First-principles data

cubic RbPbI3 [Pm-3m, cubic]
functional: PBE0
calculated direct band gap: 2.672 eV

Heusler Cu2NiSn
functional: MACE-MPA-0 (machine-learned potential)
ΔHf: 0.0 eV per atom
measured: Cu2NiSn (alloy, Fm-3m): formation enthalpy = -56.39 kJ/mol (298 K, tin solution drop calorimetry)

B6O [R-3m], +0.8% uniaxial strain along [1-100]
functional: PBEsol
average strain perpendicular to the loading direction: -0.124 %

tetragonal HfSi3O8 [P-4m2, tetragonal]
functional: rSCAN
me*: 0.67 m₀

hexagonal Mg2Ti3O8 [P63mc, hexagonal], uniaxial strain ∥ [0001]: +0.75%
functional: PBEsol
average strain perpendicular to the loading direction: -0.136 %

tetragonal TiIrCo2 [P4/mmm, tetragonal], (110) biaxial strain, ε = -1%
functional: r2SCAN
calculated band-gap energy: 0.0 eV

tetragonal HgSb3 [I4/mmm, tetragonal]
functional: r2SCAN
theoretical density: 8.783 g/cm3
avg. NN distance rNN: 3.264 Å
lattice parameter a: 5.253 Å
unit-cell edge length c: 7.754 Å
mean bond length between the Sb site and its 14 nearest neighbours: 3.480 Å

trigonal Sn2GePb [P3m1, trigonal], -3% [0001] uniaxial strain, lateral dimensions fixed
functional: SCAN
remark: doubtful
strain energy: 8.735 meV/atom

PtSe2 [P-3m1], on the lattice of PtS2
functional: PBE+D3(BJ)
incompressibility: 146 GPa

orthorhombic Zn4STe3 [Pmm2, orthorhombic]
functional: SevenNet-l3i5 (machine-learned potential)
incompressibility: 49 GPa

FeTe, sheet
functional: HSEsol
largest on-site spin moment: 2.911 Bohr magnetons

hexagonal Pt3In2 [P63/mmc, hexagonal], uniaxial strain ∥ [0001]: -1.5%
functional: PET-OMAD-S (machine-learned potential)
strain energy: 2.110 meV/atom
σ (uniaxial, tension positive): -2.535 GPa

trigonal MgCdZnO3 [P3m1, trigonal]
functional: HSE06@PBE
calculated band-gap energy: 2.0 eV

antiperovskite Ti3InC [Pm-3m, cubic]
functional: PBEsol
DOS within ~0.2 eV of EF: 0.674 states/eV per atom

Fe3CoPt3 [Cm]
functional: PBE
net magnetization: 1.6 μB per atom

α-Si3N4 [P31c, trigonal], uniaxial strain ∥ [0001]: -1.5%
functional: HSE06@PBE
calculated direct band gap: 5.993 eV
measured: unstrained Si3N4 (P31c): optical gap = 5.6 eV (powder, diffuse reflectance edge)

calcite CaCO3 [R-3c, rhombohedral]
functional: MACE-MPA-0 (machine-learned potential)
remark: without LO-TO splitting
top zone-centre optical mode: 1400 1/cm
measured: CaCO3 (calcite, R-3c): highest zone-centre phonon = 1440 cm⁻¹ (powder, film, micro-Raman)

orthorhombic SiGe [Pmna, orthorhombic], (001) biaxial strain, ε = -1%
functional: PET-MAD-S 1.6 (machine-learned potential)
lowest zone-center optical phonon frequency (negative if imaginary): 80.88 1/cm

cubic CaWO3 [Pm-3m, cubic]
functional: r2SCAN
theoretical density: 7.328 g/cm3
avg. NN distance rNN: 2.138 Å
lattice parameter a: 3.950 Å
mean bond length between the Ca site and its 12 nearest neighbours: 2.793 Å

tetragonal SbSe3 [P4/mmm, tetragonal], under +3.6% shear between [001] and [100]
functional: PBEsol
remark: doubtful
average electron speed at the Fermi level: 10.55 10⁵ m/s

tetragonal TiNiSi2 [P4/mmm, tetragonal], (110) biaxial strain, ε = -1.5%
functional: PET-OMAD-S (machine-learned potential)
mean atomic volume: 12 Å3/atom

MnC2O6 [P21/c], spins alternating (001) planes
functional: r2SCAN+D3(BJ)
net magnetization: 0.0 μB per atom

GeTaVS6, sheet
functional: HSE06
ionization energy: 5.8 eV

BiAs5Se2Te7, sheet, constrained to the BiSb5Se2Te7 lattice
functional: r2SCAN
ionization energy: 5.5 eV